First-principles data

We ran PBEsol on cubic spinel Ge2SiN4 and found that its V/N is 9.4 Å3/atom.

We ran r2SCAN on Zn2SSe (P3m1) and found that its enthalpy of formation is -0.90 eV/atom.

When a sheet of PdTiMoSe6 (-1.2% biaxial strain in its plane) is calculated with SevenNet-l3i5 (machine-learned potential), the E_strain is 1.807 meV per atom and the average in-plane stress (tensile positive) is -0.734 N/m.

When ordered Sn0.125Si0.875C (P3m1, No. 156) is calculated with PET-OMat-S (machine-learned potential), the enthalpy of formation is -0.05 eV/atom.

When Sc3P2 (P4/m, No. 83) ((001)-plane biaxial strain: -1%) is calculated with PBE, the cell length a is 10.01 Å, the unit cell dimension c is 3.790 Å, the D_calc is 3.445 g cm⁻³, the mean NN distance is 2.605 Å, the distance from scandium to the closest atom in its first coordination shell is 2.547 Å and the longest Sc bond length in the first coordination shell is 3.039 Å.

We ran PBEsol on Ga3AlSb3As (Amm2) and found that its calculated energy band gap is 0.00 eV.

When NaCl-type YAs is calculated with PBEsol, the average DOS within approximately ±0.2 eV of the Fermi level is 0.117 states/eV per atom, the Voigt–Reuss–Hill shear modulus is 54.01 GPa, the isotropic Young's modulus in the Voigt–Reuss–Hill (VRH) scheme is 133.1 GPa, the elastic tensor component C11 is 200.2 GPa, the elastic tensor component C12 is 24.04 GPa and the elastic tensor component C44 is 38.51 GPa.

When ordered Zr0.25Ti0.75O2 (P-4m2, No. 115) ((001)-plane biaxial strain: -2.4%) is calculated with PW91, the calculated energy band gap is 2.31 eV.

We ran PBE on CoTi (Pm-3m, No. 221) and found that its average DOS within approximately ±0.2 eV of the Fermi level is 0.906 states/eV per atom, its average vF is 3.451 10⁵ m/s, its spin polarisation of the electronic states near the Fermi level is 43.30 % and its highest spin magnetic moment among all atomic sites is 0.963 μB.

When CoAuSi2 (Pmn21, No. 31) is calculated with LDA, the average DOS within approximately ±0.2 eV of the Fermi level is 0.349 states/eV per atom.

When B1 GaP is calculated with MS2, the V/N is 16.8 Å3/atom. In the lab, GaP (F-43m) shows a volume of 20.24 Å³/atom (diffraction).

When CdSb-type ZnSb (ε_[100] = +2%, uniaxial) is calculated with PBEsol, the V/N is 24.0 Å3/atom. In experiments on unstrained ZnSb (Pbca), the volume is 24.41 Å³/atom (diffraction).

We ran GLLB-SC on TiSi2O6 (C2, No. 5) (ε_[010] = -3.6%, uniaxial) and found that its hole conductivity effective mass (directional harmonic mean) is 3.082 m₀.

We ran r2SCAN+rVV10 on ordered Cd0.5Zn0.5S0.75Se0.25 (P3m1, No. 156) (+1.5% biaxial strain in (0001), no Poisson relaxation) and found that its calculated energy band gap is 1.26 eV.

We ran rev-vdW-DF2 on ordered GeTe0.5Se0.5 (Pmc21, No. 26) (ε_[100] = -1.2%, uniaxial) (remark: doubtful) and found that its E_strain is 0.512 meV per atom.

We ran PBE+U on RbCoAlF6 (Imma, No. 74) and found that its highest spin magnetic moment among all atomic sites is 2.800 μB.

We ran PBEsol on GeSi6C7 (R3m) and found that its calculated minimum direct energy gap is 2.996 eV.

We ran vdW-DF-C09 on AlAsO4 (I-4, No. 82) (remark: without LO-TO splitting) and found that its top zone-centre optical mode is 834 1/cm.

When IrCoSi2 (P21, No. 4) is calculated with PBEsol, the distance from iridium to the closest atom in its first coordination shell is 2.393 Å and the longest Ir bond length in the first coordination shell is 2.866 Å.

When Fe4Ni (Fmmm) (+2% biaxial strain in the (001) plane, other dimensions held) is calculated with PBEsol, the average DOS within approximately ±0.2 eV of the Fermi level is 1.086 states/eV per atom, the spin polarisation of the electronic states near the Fermi level is 0.49 %, the highest spin magnetic moment among all atomic sites is 2.436 μB, the E_strain is 11.60 meV per atom and the mean in-plane stress σ∥ (positive = tensile) is 8.086 GPa.

When Mg4Zn3O7 (R3m, No. 160) is calculated with PBEsol, the V/N is 9.5 Å3/atom.

When YScN2 (P4/mmm) is calculated with rSCAN, the compression modulus is 189 GPa.

When ordered Hg0.5Mg0.5Te (R3m, No. 160) is calculated with r2SCAN, the elastic tensor component C33 is 61.47 GPa, the elastic tensor component C44 is 11.60 GPa, the VRH Poisson's ratio is 0.343, the isotropic aggregate VP is 3.136 km s⁻¹, the shear sound speed (polycrystalline) is 1.533 km s⁻¹ and the θD from elastic constants is 157.3 K.

We ran PBE+D3(BJ)+U on ordered Mg0.25Cd0.25Zn0.5S (P3m1, No. 156) (ε_[11-20] = -1.5%, uniaxial) and found that its conduction-band effective mass is 0.20 m₀.

We ran PBE on C11b WSi2 (remark: without LO-TO splitting) and found that its top zone-centre optical mode is 435 1/cm. Measurements on WSi2 (I4/mmm) find a highest zone-centre phonon of 450 cm⁻¹ (film, Raman scattering).

When EuAl2Si2 (P-3m1, No. 164) (ε_[0001] = +0.5%, uniaxial) is calculated with PBE, the cell length a is 4.188 Å, the unit cell dimension c is 7.037 Å, the D_calc is 4.072 g cm⁻³, the mean NN distance is 2.628 Å, the distance from aluminum to the closest atom in its first coordination shell is 2.521 Å and the longest Al bond length in the first coordination shell is 2.590 Å. Measurements on unstrained EuAl2Si2 (P-3m1) find a = 4.181, c = 7.259 Å (293 K, diffraction).

We ran PET-OMAD-S (machine-learned potential) on Y2NP (R-3m, No. 166) and found that its V/N is 17.8 Å3/atom.

We ran r2SCAN on Nb3Pt3SnGeSi2 (Pm, No. 6) (with the lattice vectors of Nb3Co3SnGeSi2) and found that its average DOS within approximately ±0.2 eV of the Fermi level is 0.364 states/eV per atom.

We ran PBE on Li3Pb (Fm-3m) and found that its compression modulus is 25 GPa.

We ran PBEsol on ordered Sn0.25Si0.75 (P-4m2, No. 115) (+2% biaxial strain in (110), no Poisson relaxation) (remark: without LO-TO splitting) and found that its top zone-centre optical mode is 431 1/cm.

When 4H-SiC ((0001)-plane biaxial strain: -1.2%) is calculated with PBE, the calculated minimum direct energy gap is 3.304 eV. As measured, unstrained SiC (3C, F-43m) has a smallest direct gap of 6.0 eV (298 K).

We ran GFN1-xTB (tight binding) on TaSi4C5 (R3m) and found that its average DOS within approximately ±0.2 eV of the Fermi level is 0.299 states/eV per atom.